| Compound | Symmetry | Case | expt. | Functional | Average volume per atom [Å^3/atom] |
|---|---|---|---|---|---|
| tetragonal EuNd2S4 | I-42d | - | - | PBE+U | 23 |
| cubic LiAg2 | Fd-3m | +1% equibiaxial strain in (001) | - | DFT-PBE | 20 |
| orthorhombic ZrCr2N3 | Immm | - | - | SevenNet-l3i5 (machine-learned potential) | 10 |
| rock salt aluminum nitride | - | - | AlN (P63mc): volume = 10.43 Å³/atom (diffraction) | DFT-PBE | 8 |
| MoP | P63/mmc | - | MoP (P-6m2): volume = 14.35 Å³/atom (diffraction) | DFT-PBEsol | 14 |
| orthorhombic Rb2GeSnIBr5 | Pmmm | - | - | DFT-PBEsol | 36 |
| CsCl-type RuGa | - | - | volume = 13.64 Å³/atom (diffraction) | DFT-PBE | 14 |
| wurtzite MgTe | P63mc | +1% biaxial strain in the (11-20) plane | unstrained MgTe (P63mc): volume = 32.42 Å³/atom (diffraction) | DFT-PBE | 35 |
| tetragonal CuSn3O4 | P4mm | under an applied pressure of 1.5 GPa | - | r2SCAN+rVV10 | 16 |
| tetragonal La3FeAl2O9 | P4/mmm | [001] axis strained uniaxially by +3% | - | DFT-PBE | 11 |
| tetragonal ZrTiO4 (zirconium titanate) | I4_1/amd | - | - | DFT-PBEsol | 12 |
| orthorhombic KNaFeF4 | Fmm2 | - | - | MACE-MPA-0 (machine-learned potential) | 16 |
| MgTi4O8 | R-3m | -0.8% biaxial strain in the (0001) plane | - | MACE-MPA-0 (machine-learned potential) | 11 |
| Pb3Hg3S2Se4 | P4mm | - | - | DFT-PBE | 27 |
| monoclinic InGa3N4 | Pm | [010] axis strained uniaxially by -2% | - | SCAN | 12 |
| tetragonal MgSnN2 (magnesium tin nitride) | P-4m2 | - | - | PET-OMat-S (machine-learned potential) | 14 |